1. cubic tantalum osmium antimonide (TaOsSb) (F4̄3m, #216), gap: HSE06, wavelength: 248, period: 100, width: 30, height: 150: Meep, on r2SCAN with the gap of HSE06 wire-grid extinction ratio at 248 nm 40.7 dB, wire-grid transmittance at 248 nm 39 %
2. orthorhombic lead titanate (Cmc2₁, #36), temperature: 300: Boltzmann equation in PET-MAD, on a structure that the potential relaxed and DFT didn't mean lattice thermal conductivity at 300 K by the Boltzmann equation in a learned potential 3.97 W/(m K), lattice thermal conductivity in its best direction at 300 K by the Boltzmann equation in a learned potential 7.16 W/(m K), lattice thermal conductivity in its worst direction at 300 K by the Boltzmann equation in a learned potential 2.03 W/(m K), ratio of the best direction's lattice thermal conductivity to the worst's at 300 K by the Boltzmann equation in a learned potential 3.53, mean lattice thermal conductivity with one isotope of each element at 300 K by the Boltzmann equation in a learned potential 3.99 W/(m K), mean width of the phonons, as a share of their frequency, at 300 K by the Boltzmann equation in a learned potential 3.18 %; vs observed: PbTiO3 (P4mm): thermal conductivity 2 W/(m K) (single crystal)
3. orthorhombic BrCl₃Na₂Sn (Imm2, #44): r2SCAN+rVV10 calculated band gap 1.77 eV
4. orthorhombic AsCd₂Sb (Pca2₁, #29), temperature: 600, bands: hse06, carriers: holes, doping: 19: AMSET without the carriers' screening of phonons (r2SCAN's bands fitted to HSE06's, with spin-orbit coupling) Seebeck coefficient with 10¹⁹ holes per cm³ at 600 K by AMSET 247 μV/K, peak power factor with holes at 600 K by AMSET 11.9 μW/(cm K²), peak power factor with holes at 600 K by AMSET along the best axis 17.9 μW/(cm K²), ratio of the best axis's peak power factor with holes at 600 K by AMSET to the worst axis's at that doping 2.4, peak figure of merit with holes at 600 K for an assumed lattice 0.47
5. monoclinic BaGaO₅ScSr (Cc, #9): r2SCAN electronic permittivity by r2SCAN 3.80
6. LiCr2Te4 (C2/m): PBEsol phonon-limited resistivity at 300 K along the best direction 34.01 μΩ cm, mean spin polarisation of a current that phonons alone scatter -39 %, size of the mean spin polarisation of a current that phonons alone scatter 39 %, largest spin polarisation along any direction of a current that phonons alone scatter 54 %
7. Ir3InB (Pm-3m), (110) surface: r2SCAN work function 4.75 eV
8. PbSnS2 (P21/c): r2SCAN+rVV10 energy of formation -0.59 eV/atom
9. α-bismuth triborate (C2, #5): r2SCANh calculated band gap 5.23 eV; vs observed: band gap 4.55 eV (single crystal)
10. tetragonal CdPSb (P4₁22, #91), temperature: 600, bands: hse06, carriers: electrons, doping: 19: strained cells' levels (r2SCAN, without spin-orbit coupling) electrons' deformation potential 3.4 eV
11. Fe5CoB2 (I-4m2), (116) surface: r2SCAN surface energy 2.68 J/m2
12. Ni2B (I4/mcm): r2SCAN bulk modulus 277 GPa; vs observed: bulk modulus 236.8 GPa (powder, high-pressure X-ray diffraction)
13. Zr6CBr12 (R-3): HSE06 frequency of the strongest Raman line in HSE06 280 cm⁻¹, scattering efficiency of the strongest Raman line above 50 cm⁻¹ in HSE06 2224.6 10⁻⁹ per cm and steradian, scattering efficiency of all the Raman lines above 50 cm⁻¹, longitudinal ones aside, in HSE06 9274.6 10⁻⁹ per cm and steradian, share of the strongest Raman line in the spectrum's area, in HSE06 24 %, highest vibration at Γ, without the longitudinal shift, in HSE06 668 cm⁻¹
14. orthorhombic zinc diselenite (Pbcn, #60), window: 120 400: r2SCAN+rVV10 strongest Raman line between 120 and 400 cm⁻¹ 307 cm⁻¹, scattering efficiency of the strongest Raman line between 120 and 400 cm⁻¹ 286.6 10⁻⁹ per cm and steradian, scattering efficiency of all the Raman lines between 120 and 400 cm⁻¹, longitudinal ones aside 1100.2 10⁻⁹ per cm and steradian, share of the strongest Raman line between 120 and 400 cm⁻¹ in the spectrum's area 11 %, highest vibration at Γ, without the longitudinal shift 896 cm⁻¹
15. rhombohedral Cu₄Zn₃Ga intermetallic (R3̄m, #166): r2SCAN root-mean-square Fermi velocity 13.50 10⁵ m/s, plasma frequency along a 9.05 eV, plasma frequency along b 9.05 eV, plasma frequency along c 8.56 eV
16. Na2SrS2 (P-3m1): r2SCAN with the gap of HSE06, with independent particles film's extinction coefficient k at 193 nm 1.30, film's refractive index n at 193 nm 2.09